Within HSE06, the (0001) surface of In2Sn7 intermetallic (P-31m) (d_slab = 8.6 Å) is found to have a computed Eg of 0.00 eV.
Within HSE12s, potassium lithium manganese chloride (KLiMnCl6) (P312) is found to have a computed Eg of 2.19 eV.
Within r2SCAN, the (11-20) surface of Ta4Mo3 intermetallic (R3m) (d_slab = 4.5 Å) is found to have a computed Eg of 0.00 eV.
A nanosheet of CrSCl (P3m1) (1-layer slab) was studied in evGW0@r²SCAN, where its computed Eg equals 4.33 eV.
AcFBrI (R3m) was studied in HSE06+D3(BJ), where its computed Eg equals 4.56 eV.
Within HSE03, the (010) surface of MgNiIn intermetallic (Pnma) (d_slab = 6.4 Å) is found to have a computed Eg of 0.00 eV.
RuRh4 (I4/m) was studied in LDA, where its computed Eg equals 0.00 eV.
Within HSE06, a (001) slab of RhPt2Bi4 intermetallic (approximately 12 Å thick, indexed in the unit cell of the ordered structure) is found to have a computed Eg of 0.00 eV.
Within HSE06, MgCd2S2Se (Cm) is found to have a computed Eg of 2.05 eV.
The (10-10) surface of NbFe3Ga2 (P-3m1) (7.1 Å film) was studied in r2SCAN, where its computed Eg equals 0.00 eV.
The (100) surface of rubidium gadolinium telluride (RbGdTe4) (P4/nbm) (d_slab = 10.1 Å) was studied in HSEsol, where its computed Eg equals 1.46 eV.
Ba2Sr2Se3Te (I4/mmm) was studied in PBEsol, where its computed Eg equals 1.65 eV.
Within HSE06, a (110) slab of radium telluride (RaTe) (~13 Å thick) is found to have a computed Eg of 2.04 eV.
The (100) surface of Ca2MgAsSb (Cmc21) (8.8 Å film) was studied in HSE12s+SOC, where its computed Eg equals 1.06 eV.
The (010) surface of AgCdAlTe3 (Cm) (11.1 Å film) was studied in HSE06, where its computed Eg equals 2.33 eV.
Within BEEF-vdW, SnAs2Te4 (C2/m) is found to have a computed Eg of 0.28 eV.
Within r2SCAN, the (010) surface of hafnium cobalt silicide (HfCoSi) (Pnma) (d_slab = 9.5 Å) is found to have a computed Eg of 0.00 eV.
The (100) surface of barium manganese cobalt phosphide (BaMnCoP2) (I-4m2) (d_slab = 3.8 Å) was studied in r²SCAN+rVV10, where its computed Eg equals 0.00 eV.
The (100) surface of yttrium bismuth vanadium oxide (YBiV2O8) (I-4m2) (d_slab = 10.8 Å) was studied in HSE12+SOC, where its computed Eg equals 4.26 eV. When bulk Bi0.5Y0.5VO4 (alloy, I41/amd) is measured, the band gap is 2.7 eV (diffuse reflectance onset).
Within r2SCAN, TaMo3CN (Imm2) is found to have a computed Eg of 0.00 eV.
Mg3Pd3Ga2 intermetallic (Cmcm) was studied in HSE03, where its computed Eg equals 0.00 eV.
The (110) surface of SrZrPd2 intermetallic (P4/mmm) (d_slab = 9.6 Å) was studied in r2SCAN, where its computed Eg equals 0.00 eV.
HfTiZrNi4Si4 (Imm2) was studied in HSE06, where its computed Eg equals 0.00 eV.
L10 MnNi (P4/mmm) was studied in PBEsol, where its computed Eg equals 0.00 eV. Measurements on MnNi (L1_0, P4/mmm) find a band gap of 0 eV (a metal, no gap).
Within r2SCAN, the (100) surface of gallium aluminum nitride (GaAl2N3) (C2/m) (d_slab = 18.5 Å) is found to have a computed Eg of 2.41 eV. In the lab, GaAl2N3 (alloy, P63mc) shows a band gap of 4.87 eV (film, optical transmittance and reflectance).
Pd2Cu7 intermetallic (P-31m) was studied in HISS, where its computed Eg equals 0.00 eV.
Within r2SCAN, the (10-11) surface of PdAu2Zn2 intermetallic (R-3m) (d_slab = 10.8 Å) is found to have a computed Eg of 0.00 eV.
The (11-20) surface of HgGaSbTe (R3m) (4.4 Å film) was studied in r²SCAN+D3(BJ), where its computed Eg equals 1.41 eV.
A (101) slab of HfPt2 intermetallic (~13 Å thick ({301} of the parent tetragonal lattice)) was studied in HSE06, where its computed Eg equals 0.00 eV.
Within HSE06, a (11-20) slab of scandium tin nitride (Sc2SnN) (≈10-Å-thick layer with the outermost Sc substituted by Y, indices in the ordered crystal's lattice basis) is found to have a computed Eg of 0.00 eV.
Within HSE06, an ordered Hf0.5Zr0.5Cu3(11-20) slab (R-3) (d_slab = 3.7 Å) is found to have a computed Eg of 0.00 eV.
The (110) surface of V4WIr5 (P4/mmm) (7.7 Å film) was studied in HISS, where its computed Eg equals 0.00 eV.